{"formula": "Cu₃Sn", "sg": "Pm-3m", "experiment": "Cu3Sn (Cmcm): band gap = 0 eV (metallic, no gap)", "xc": "PBEsol", "calculated band gap [eV]": 0.00}
{"formula": "MgZnO₂", "sg": "P4/mmm", "case": "+1.6% biaxial strain in the (110) plane", "experiment": "Mg0.5Zn0.5O (alloy): band gap = 4.5 eV (film)", "xc": "WC", "calculated band gap [eV]": 1.45}
{"formula": "InAlO3", "sg": "R3m", "case": "-1.5% biaxial strain in the (0001) plane", "xc": "HSE06@PBE", "calculated band gap [eV]": 4.10}
{"formula": "WC-type NbN", "experiment": "NbN (Fm-3m): band gap = 0 eV (a metal, no gap)", "xc": "PBEsol", "calculated band gap [eV]": 0.00}